Simulation summary

Calculations on Ti₂AlC in R3̄m with r2SCAN yield a density of states within about 0.2 eV of the Fermi level of 0.326 states/eV per atom and a mean Fermi velocity of 4.370 10⁵ m/s. Calculations on Ga2Sb4N3As3 in Pmm2 (on the lattice of Ga2Al4N3As3) with revTPSS yield a density of states within about 0.4 eV of the Fermi level of 0.339 states/eV per atom. With r2SCAN+D3(BJ)-ATM, we obtain for BeO2 in Pa-3 (+1% biaxial strain in the (001) plane) an energy relative to the unstrained cell of 1.485 meV/atom and a mean in-plane stress, positive in tension of 3.586 GPa. With PBEsol, we obtain for ScAuO₂ in R3̄m (+1% biaxial strain in the (0001) plane) a calculated smallest direct gap of 1.873 eV. Calculations on Mo₄Pt₃Cu in Cmm2 with vdW-DF-cx yield a density of states within about 0.2 eV of the Fermi level of 0.652 states/eV per atom. Calculations on InGa4Sb5 in I-4m2 with optB88-vdW yield a formation energy of -0.13 eV per atom. With PBEsol, we obtain for HfZn3 in Pm-3m a formation energy of -0.20 eV per atom. Calculations on Ti₃WPd₂ in Cmmm (at 3 GPa) with HSE06 (remark: without LO-TO splitting) yield a highest zone-center phonon frequency of 274 cm⁻¹. Calculations on IrCu₂ in P3̄m1 with PBEsol yield a formation energy of 0.08 eV per atom. With r2SCAN0, we obtain for La₂TaVO₈ in I4̄m2 a calculated band gap of 6.08 eV. Calculations on Fr₂NaTlF₆ in Fm3̄m with r2SCAN+D4+SOC yield a calculated band gap of 3.89 eV. With LDA, we obtain for Sc₃Zr₂TiCo₆ in Cmmm (+2.4% biaxial strain in the (001) plane) a density of states within about 0.4 eV of the Fermi level of 0.924 states/eV per atom, a spin polarisation near the Fermi level of 1.68 % and a largest spin moment on one atom of 0.379 μB. With HSEsol, we obtain for SrPdZn2In in Imm2 a calculated band gap of 0.00 eV. Calculations on Mg2SnGeN4 in Pmn21 (-0.5% uniaxial strain along [100]) with PET-OMat-S+D3(BJ) (machine-learned potential) yield a volume of 12.8 Å³ per atom. Calculations on Sn2PbGeSe2Te2 in Pm with rVV10 yield a volume of 31.0 Å³ per atom. With r2SCAN+rVV10, we obtain for In₂SnPb in I4̄m2 (+1% uniaxial strain along [010]) a density of states within about 0.2 eV of the Fermi level of 0.513 states/eV per atom, an energy relative to the unstrained cell of 0.239 meV/atom and a uniaxial stress, positive in tension of 0.236 GPa. With HISS, we obtain for Ta₂V₃Mn in R3̄m (on the lattice of Zr2V3Mn) a calculated band gap of 0.00 eV. Calculations on NaIn₃P₂Te₂ in P4̄m2 with r2SCAN yield a calculated smallest direct gap of 0.867 eV. Calculations on CaYPt₂ in P4/mmm (+1.5% uniaxial strain along [001], other dimensions held) with HSE06 yield a lowest optical phonon at the zone centre (negative if imaginary) of 67.99 cm⁻¹. With mBEEF, we obtain for ZrTa₂VSi₂ in Cm a density of states within about 0.2 eV of the Fermi level of 0.712 states/eV per atom. With PBEsol, we obtain for SrLu₂Se₄ in Fd3̄m a volume of 30.1 Å³ per atom. Calculations on AlAs in P4₂/mnm with PET-MAD-S 1.6 (machine-learned potential) yield a volume of 24.0 Å³ per atom. Experiment gives AlAs (F-43m) a volume of 22.67 Å³/atom (diffraction). With r2SCAN+D3(BJ), we obtain for Ca₆HfS₈ in Fm3̄m a mean electronic relative permittivity of 4.708, a long-wavelength refractive index (mean over directions) of 2.170 and a birefringence (extraordinary less ordinary index) of 0.000. Calculations on Hf₃GeO₈ in Pmmm with G0W0+BSE yield a refractive index at 589 nm with excitons of 2.097.